According to r²SCAN, ordered K0.5Na0.5TlCl4 [I-4] (-2% uniaxial strain along [100]) has a cell volume per atom of 28.4 Å^3/atom.
According to optPBE-vdW, Al5NPAs3 [R3m] (at 6 GPa) has a cell volume per atom of 19.1 Å^3/atom.
According to HSE06, ScCu3P2 [P-3m1] has a density of states within about 0.2 eV of the Fermi energy of 0.043 states/eV per atom, a Hill-averaged shear modulus GH of 41.54 GPa, a Young's modulus (Voigt–Reuss–Hill average) of 111.6 GPa, a C11 of 229.7 GPa, a C12 of 105.4 GPa and a C13 of 71.89 GPa.
According to HISS, Ti6IrBi [Pm-3] (at 1.5 GPa) has a calculated band-gap energy of 0.00 eV.
At the r2SCAN+SOC level, BaAgGa2 [Cmcm] shows a density of states within about 0.2 eV of the Fermi energy of 0.450 states/eV per atom.
According to WC, Cu2FeAlO4 [P-3m1] has a density of states within about 0.2 eV of the Fermi energy of 0.454 states/eV per atom, a DOS spin polarization near EF of -99.67 % and a maximum local spin moment of 0.988 μ_B.
At the PBEsol level, Li2KICl2 [I-42m] shows a lowest q = 0 optical phonon frequency ν_opt (minus sign if imaginary) of 34.35 cm^-1, a ⟨ε∞⟩ of 2.868, a long-wavelength index of refraction (isotropic average) of 1.694 and a refractive index difference ne − no of 0.003.
At the EAM (force field) level, Au5Cu3 [I4mm] shows a cell volume per atom of 14.7 Å^3/atom.
At the SG4 level, RhZn7 [Fm-3m] shows a K0 of 126 GPa.
According to PET-OMat-S (machine-learned potential), Co4Ni [Immm] has a Hill-averaged shear modulus GH of 95.96 GPa, a Young's modulus (Voigt–Reuss–Hill average) of 242.2 GPa, a Poisson's ratio (Hill) of 0.262, a speed of sound (longitudinal, polycrystalline) of 5.743 km s⁻¹, a vt (polycrystal) of 3.260 km s⁻¹ and a Debye temperature derived from elastic moduli of 487.8 K.
According to PBEsol, MgSc2HfO6 [R-3] has a ΔEf of -3.40 eV per atom.
According to PET-MAD-S 1.6 (machine-learned potential), CaP2S4 [I4/m] has a lowest q = 0 optical phonon frequency ν_opt (minus sign if imaginary) of -252.1 cm^-1.
According to PBEsol, Mn4AlC2As [P-6m2] (spins ferromagnetic) has a density of states within about 0.2 eV of the Fermi energy of 0.567 states/eV per atom, a DOS spin polarization near EF of -28.49 % and a maximum local spin moment of 1.655 μ_B.
At the PBEsol level, O3-NaRhO2 shows a cell volume per atom of 10.7 Å^3/atom. Measurements on it find a volume of 10.75 Å³/atom (diffraction).
According to r²SCAN, In4Al3P6As [R3m] has a direction-averaged hole mass mh (harmonic mean) of 0.294 m₀.
According to HSE12, Al2Ti2O7 [C2/c] (+1.5% uniaxial strain along [001]) has a calculated smallest valence-to-conduction band gap at the same k-point of 5.997 eV.
According to HSE06+D3, C4H5N3O2 [P1] (+2% uniaxial strain along [010]) has a calculated smallest valence-to-conduction band gap at the same k-point of 3.416 eV, a direction-averaged hole mass mh (harmonic mean) of 1.728 m₀, a strain energy Es of 0.119 meV/atom and an applied uniaxial stress (σ > 0 for tension) of 0.466 GPa.
According to HSE06, Ca3Zn3Hg [Imm2] has a cell volume per atom of 26.1 Å^3/atom.
At the r²SCAN level, ScPbIO6 [P312] (remark: doubtful: two programs disagree under PBEsol) shows a median optical transition energy of 8.068 eV.
At the r²SCAN level, Nb2MoReS8 [P3m1] shows a density of states within about 0.4 eV of the Fermi energy of 0.358 states/eV per atom, a DOS spin polarization near EF of -12.14 % and a maximum local spin moment of 0.508 μ_B.
At the r2SCAN+D3(BJ) level, In4PbGe3Te4 [Pm] (+1.5% biaxial strain in the (001) plane) shows a lattice constant a of 7.553 Å, a unit-cell parameter b of 4.355 Å, a lattice parameter c of 12.47 Å, a crystal density of 5.766 g/cc, a nearest-neighbor distance averaged over all atoms of 2.700 Å and a shortest bond length from Ge to its first coordination sphere of 2.494 Å.
According to r2SCAN+rVV10, C3I3As3 [R-3c] (at 3 GPa) has a direction-averaged hole mass mh (harmonic mean) of 1.045 m₀.
According to PET-OMat-S (machine-learned potential), Rh4NiAl5 [P4/mmm] (remark: without LO-TO splitting) has a highest optical phonon frequency at Γ of 386 cm^-1.
According to vdW-DF-cx, MoPd8 [I4/mmm] (+1.5% biaxial strain in the (001) plane) (remark: doubtful: the average over energy may be far from the value at the Fermi level itself, and can even change the other way) has a density of states within about 0.2 eV of the Fermi energy of 0.900 states/eV per atom.